DFT (PBEsol) predicts that Sc₃CsO₅ in No. 47 has a compression modulus of 87 GPa.
r2SCAN meta-GGA gives ZnCo₄La in No. 65 a ρ_calc of 7.94 g cm⁻³, an energy above the convex hull of competing phases of 44 meV/atom, a crystal binding energy relative to isolated atoms of 4.11 eV/atom and a Fermi-level density of states of 0.67 per eV per atom.
r2SCAN meta-GGA predicts that a (10-11)-oriented surface of Co₃YB₂ in No. 191 has a surface formation energy of 2.31 J/m2.
r2SCAN+rVV10 predicts that Cs3AgTe in Pnma has a net magnetic moment μ of 0.00 μB per atom.
r2SCAN meta-GGA predicts that MgCu₅Ba₆Li₅Ge₄Si₂S₂₄ in No. 1 has a ΔE_f of -1.27 eV/atom.
r2SCAN meta-GGA predicts that α′-V₂NaO₅ has a G-modulus of 39 GPa and a tensile modulus of 95 GPa.
HSE06 hybrid DFT predicts that InCdLiO₃ in No. 44 has a calculated lowest direct bandgap of 2.96 eV and a bandgap calculated with spin–orbit coupling (SOC) of 2.25 eV.
r2SCAN+rVV10 gives W₃BaN₆ in No. 193 (remark: the magnetic order is undecided) a net magnetic moment μ of 0.23 μB per atom.
Measurements on TiS2 (P-3m1) find a formation enthalpy of -407 kJ/mol, or -1.406 eV/atom (powder, thermochemical tables of Kubaschewski et al.). r2SCAN+rVV10 predicts that TiS₂ (titanium disulfide) in No. 12 has a ΔE_f of -1.48 eV/atom.
r2SCAN meta-GGA gives Ti₁₉N₂₀ in No. 65 a net magnetic moment μ of 0.00 μB per atom.
r2SCAN meta-GGA gives BaLaAlTiO6 in Pmmm a ΔE_f of -3.47 eV/atom.
r2SCAN meta-GGA gives KSrCaNF2 in P3m1 a ρ_calc of 3.45 g cm⁻³, an energy above the convex hull of competing phases of 22 meV/atom and a crystal binding energy relative to isolated atoms of 4.28 eV/atom.